Simulation summary

orthorhombic ScAgAl [Amm2] by HSE06 → volume per atom 19.0 A^3/atom
rhombohedral Pb3Sn2S2Se3 [R3m], -1.5% biaxial strain parallel to (11-20) by r²SCAN → volume per atom 27.1 A^3/atom
AgAl3 [P2/c] by r²SCAN → volume per atom 16.4 A^3/atom
trigonal RbNiSbF6 [P3] by CHGNet 0.3.0 (machine-learned potential) → volume per atom 18.9 A^3/atom
GaN by AM05 → volume per atom 11.3 A^3/atom; vs experiment: volume = 11.52 Å³/atom (diffraction)
orthorhombic TaNbRu3 [Cmcm] by HSEsol+SOC → volume per atom 15.2 A^3/atom
tetragonal SrMg2Sn2 [I4/mmm], ε_[110] = +1.2%, uniaxial by PBEsol → volume per atom 27.7 A^3/atom
rhombohedral BaB2SnO6 [R-3], -1.5% biaxial strain parallel to (0001) by PET-OMAD-S (machine-learned potential) → volume per atom 12.8 A^3/atom
rhombohedral LiCa2AgBr6 [R3], ε_[1-100] = +4.5%, uniaxial by PBEsol+D3 → volume per atom 27.0 A^3/atom
tetragonal Nb3VNi4 [I4mm] by HSE06 → volume per atom 13.6 A^3/atom
rhombohedral Cr2S3 [R-3c] by LC-ωPBE → volume per atom 16.7 A^3/atom
pyrite-type TiO2 by rigid-ion Morse (force field) → volume per atom 9.9 A^3/atom; vs experiment: TiO2 (P42/mnm): volume = 10.38 Å³/atom (diffraction)
hexagonal BaPtGa [P-6m2] by PET-MAD-S 1.6 (machine-learned potential) → volume per atom 26.6 A^3/atom
monoclinic ScInAl2N4 [P2/m] by optB86b-vdW → volume per atom 10.2 A^3/atom
hexagonal LaIrZn [P-6m2], ε_[1-100] = +0.8%, uniaxial by LDA → volume per atom 20.8 A^3/atom
AuInAg2 [P4/mmm] by r²SCAN → volume per atom 18.7 A^3/atom
monoclinic SrWO4 [P2/c] by PBEsol → volume per atom 13.8 A^3/atom
Sn3S5Se [Cm] by r2SCAN+D3(BJ) → volume per atom 23.6 A^3/atom
rhombohedral LaScCS [R3m] by PBEsol → volume per atom 18.5 A^3/atom
tetragonal Rb2MnI5Br [I4mm] by r²SCAN → volume per atom 39.1 A^3/atom
monoclinic NbVRu [Cm] by HSE06 → volume per atom 14.7 A^3/atom
cubic Rh2CuSi [Fm-3m] by rev-vdW-DF2 → volume per atom 12.8 A^3/atom
tetragonal Ba2ZrS2Se2 [I4/mmm] by PBEsol → volume per atom 28.2 A^3/atom
beta-PbO [Pbcm], -1% biaxial strain in the (100) plane by LDA → volume per atom 17.9 A^3/atom; vs experiment: unstrained PbO (Pbcm): volume = 19.30 Å³/atom (diffraction)
NaLi2PBr6 [R-3] by PBEsol → volume per atom 25.8 A^3/atom
rhombohedral BaPtAuIn [R3m] by r2SCAN+SOC → volume per atom 26.7 A^3/atom
ScPdAg [Fmm2] by BEEF-vdW → volume per atom 18.5 A^3/atom
tetragonal Cu4ZrS4 [I-42m], +1.6% biaxial strain parallel to (110) by MACE-MPA-0 (machine-learned potential) → volume per atom 19.1 A^3/atom
tetragonal TiTaNb2N4 [P4mm] by r2SCAN+SOC → volume per atom 10.4 A^3/atom
Y2ZnAl [P4/mmm] by vdW-DF3-opt1 → volume per atom 22.3 A^3/atom
orthorhombic WRu2Ir [Cmcm] by r2SCAN+SOC → volume per atom 14.2 A^3/atom
tetragonal BaScAl [I4/mmm] by PBEsol → volume per atom 31.1 A^3/atom